{"compound": "Ti2CoIr3", "space_group": "R-3m", "method": "HSE06", "remark": "doubtful: the cells may be in different spin or electronic states, so their differences needn't come from the stated change", "volume per atom [Å^3/atom]": 14.5}
{"compound": "Cd1 S2 Sn1", "space_group": "No. 12", "method": "PBEsol", "volume per atom [Å^3/atom]": 21.7}
{"compound": "Pt1 Se6 Sn1 Zr1", "space_group": "No. 8", "method": "r²SCAN+D3(BJ)", "volume per atom [Å^3/atom]": 24.2}
{"compound": "Ca1 Mg3 O4", "space_group": "No. 47", "method": "r2SCAN", "volume per atom [Å^3/atom]": 10.5}
{"compound": "Mg7 O8 Sr1", "space_group": "No. 156", "method": "r²SCAN0+SOC", "volume per atom [Å^3/atom]": 12.6}
{"compound": "ilmenite-type ZnTiO3", "space_group": "R-3", "system": "-1.2% biaxial strain in the (0001) plane", "method": "r2SCAN", "volume per atom [Å^3/atom]": 10.2}
{"compound": "Bi3AlTe6", "space_group": "R3m", "method": "r²SCAN+D3(BJ)", "volume per atom [Å^3/atom]": 33.0}
{"compound": "post-perovskite MgGeO₃", "space_group": "No. 63", "method": "r²SCAN+D3(BJ)-ATM", "volume per atom [Å^3/atom]": 9.0, "experimental value": "MgGeO3 (C2/c): volume 10.88 Å³/atom (293 K, diffraction)"}